r2SCAN+U and HSE06 gives Ca2TaWO6 [P21/c] an electronic permittivity of 5.56, an ionic permittivity of 13.5, a refractive index of 2.36, a birefringence of 0.117, a reflectance below the gap of 0.163 and an electronic polarisability of 17.7 Å³ per formula unit. r2SCAN with spin–orbit coupling gives p-type carriers in AgH3C5O3S [P-1] a Seebeck coefficient at 900 K (doping 1e+18 per cm³) of 760 μV/K, a Seebeck coefficient at 900 K (doping 1e+19 per cm³) of 562 μV/K, a Seebeck coefficient at 900 K (doping 1e+20 per cm³) of 363 μV/K and a Seebeck coefficient at 900 K (doping 1e+21 per cm³) of 162 μV/K. r2SCAN gives AgScTe2O8 [Cmmm] (at 300 K) a lattice thermal conductivity (a) of 7.0 W/(m K), a lattice thermal conductivity (b) of 3.6 W/(m K) and a lattice thermal conductivity (c) of 8.0 W/(m K). r2SCAN gives La7GdO12 [I212121] (evaluated at temperature T = 300 K) a median free path (heat carriers) of 98 nm, a median speed (heat carriers) of 2.6 km/s and a median lifetime (heat carriers) of 31 ps. r2SCAN gives MgHgO2 [R-3m] (evaluated at temperature T = 600 K) a cubic forces at classical thermal displacements percent of harmonic of 24, a four phonon percent of heat carrying phonons scattering of 14 and a tunnelling percent of conductivity of 3. HSE06 with spin–orbit coupling gives strontium zirconium selenide (SrZrSe3) [Pnma] a undoped carriers of each sign (600 K) of 3.6e+16 per cm³ and a undoped carriers of each sign (900 K) of 7e+17 per cm³. In the lab, Pb2O3 (P21/c) shows a volume of 15.28 Å³/atom (diffraction). r2SCAN predicts that Pb2O3 [Pnma] has a volume of 15.0 Å³ per atom. r2SCAN gives MgZrPt2Sb2 [I-42d] a vibrational free energy (50 K) of 28 meV/atom, a vibrational free energy (100 K) of 24 meV/atom, a vibrational free energy (200 K) of 3 meV/atom, a vibrational free energy (298 K) of -28 meV/atom, a vibrational free energy (600 K) of -168 meV/atom and a vibrational free energy (1000 K) of -414 meV/atom. r2SCAN+U gives CaNi(AsO4)(OH) [P212121] (at 300 K) a lattice thermal conductivity of 3.7 W/(m K), an isotopically pure lattice thermal conductivity of 3.7 W/(m K), a lattice thermal conductivity in 100 nm grains of 2.8 W/(m K), a lattice thermal diffusivity of 1.4 mm²/s, an isochoric heat capacity of 2.62 MJ/(m³ K) and a heat capacity weighted anharmonic linewidth percent of frequency of 2.4. r2SCAN gives Cu2ZnSiSeS3 [Cm] a percent change of axes for 1 percent of volume (a) of 0.32, a percent change of axes for 1 percent of volume (b) of 0.34 and a percent change of axes for 1 percent of volume (c) of 0.33. r2SCAN+rVV10 gives Al(OH)2At·2H2O [C2/c] an isochoric specific heat at 298 K of 0.541 J/(g K). r2SCAN gives the Bi 4f core level of Bi2O2Te [I4/mmm] (reference: bismuth, in space group 166) a binding energy from the valence band top of 158.46 eV, a binding energy shift of 1.46 eV, an initial state part of the shift of 0.89 eV and a screening part of the shift of 0.57 eV. r2SCAN gives calcium indate (CaIn2O4) [Fd-3m] a band edge's slope at 300 K (conduction edge at a fixed lattice) of -0.24 meV/K, a band edge's zero point shift (conduction edge at a fixed lattice) of -121 meV and a band edge's shift at 300 K (conduction edge at a fixed lattice) of -158 meV. r2SCAN gives Ag2F5 [P-1] (at 300 K) a cubic forces at classical thermal displacements percent of harmonic of 21, a four phonon percent of heat carrying phonons scattering of 21 and a tunnelling percent of conductivity of 43. r2SCAN gives iridium trifluoride (IrF3) [Fd-3m] a mean phonon frequency (Ir) of 181 cm-1 and a mean phonon frequency (F) of 367 cm-1. HSE06 with spin–orbit coupling predicts that p-type carriers in Zn2Sn2Sb3As [C2] has a highest power factor over relaxation time (with a coefficient of at least 100 microvolt per K, 300 K) of 3.6 ×10¹⁰ W/(m K² s), a highest power factor over relaxation time (with a coefficient of at least 100 microvolt per K, 600 K) of 14 ×10¹⁰ W/(m K² s) and a highest power factor over relaxation time (with a coefficient of at least 100 microvolt per K, 900 K) of 31 ×10¹⁰ W/(m K² s).